Simulation summary

rhombohedral VTa$_{11}$N$_{12}$ (R32) / DFT-LDA / shear modulus: 263 GPa / Young's modulus: 640 GPa
Ca3Ir4Si4 (I-43m) / r2SCAN meta-GGA / shear modulus: 60 GPa / Young's modulus: 157 GPa
orthorhombic Ca$_{4}$N$_{2}$S (Cmcm) / r2SCAN meta-GGA / shear modulus: 41 GPa / Young's modulus: 104 GPa
rhombohedral gallium(II) telluride (R$\bar{3}$m) / r²SCAN+D4 / shear modulus: 16 GPa / Young's modulus: 40 GPa
rhombohedral Fe$_{3}$Ge$_{2}$ (R$\bar{3}$m) / r2SCAN meta-GGA / shear modulus: 66 GPa / Young's modulus: 169 GPa
rhombohedral InGeTe$_{3}$ (R$\bar{3}$) / r²SCAN+rVV10 / shear modulus: 15 GPa / Young's modulus: 38 GPa
monoclinic Bi$_{16}$Al$_{31}$NbSb$_{16}$ (C2) / r²SCAN+rVV10 / shear modulus: 28 GPa / Young's modulus: 71 GPa
orthorhombic Sn$_{7}$Co$_{2}$Pr$_{3}$ (Cmmm) / r2SCAN meta-GGA / shear modulus: 39 GPa / Young's modulus: 101 GPa
AgHg2InS4 (I-42m) / r2SCAN meta-GGA / shear modulus: 15 GPa / Young's modulus: 40 GPa
tetragonal ZnLiKTe$_{2}$ (I$\bar{4}$m2) / r2SCAN meta-GGA / shear modulus: 11 GPa / Young's modulus: 29 GPa
Zn3V2TeO10 (P21/c) / r2SCAN meta-GGA / shear modulus: 25 GPa / Young's modulus: 68 GPa
orthorhombic strontium metatantalate (Pnma) / r²SCAN+rVV10 / shear modulus: 83 GPa / Young's modulus: 209 GPa
monoclinic Zn$_{3}$HgO$_{4}$ (Pm) / r2SCAN meta-GGA / shear modulus: 20 GPa / Young's modulus: 58 GPa
AgAl31Sb8As24 (R3m) / r²SCAN+rVV10 / shear modulus: 33 GPa / Young's modulus: 86 GPa
CaYO(BO3) (Pnma) / r2SCAN meta-GGA / shear modulus: 50 GPa / Young's modulus: 129 GPa
triclinic TaBe$_{8}$Cd$_{15}$O$_{24}$ (P1) / r2SCAN meta-GGA / shear modulus: 36 GPa / Young's modulus: 97 GPa
tetragonal InCdCuSe$_{3}$ (I$\bar{4}$2d) / r²SCAN+rVV10 / shear modulus: 19 GPa / Young's modulus: 53 GPa; vs experiment: InCdCuSe3 (alloy, F-43m): shear modulus = 19.4 GPa (295 K, from pulse-echo speeds of sound), Young's modulus = 52.84 GPa (295 K, from pulse-echo speeds of sound)
orthorhombic SnCu$_{5}$Y (Pnma) / GGA-PBEsol / shear modulus: 50 GPa / Young's modulus: 131 GPa
B2 ScRh (Pm-3m) / r2SCAN meta-GGA / shear modulus: 63 GPa / Young's modulus: 167 GPa
tetragonal Ga$_{2}$Th (I4$_{1}$/amd) / r2SCAN meta-GGA / shear modulus: 69 GPa / Young's modulus: 170 GPa
orthorhombic Ta$_{2}$Ge (Pnma) / r2SCAN meta-GGA / shear modulus: 108 GPa / Young's modulus: 277 GPa
Mg2Cd2Te3S (C2) / r²SCAN+rVV10 / shear modulus: 14 GPa / Young's modulus: 39 GPa
Co6GeB2 (Immm) / r2SCAN meta-GGA / shear modulus: 109 GPa / Young's modulus: 283 GPa
LaAgOS (P4/nmm) / r²SCAN+rVV10 / shear modulus: 41 GPa / Young's modulus: 105 GPa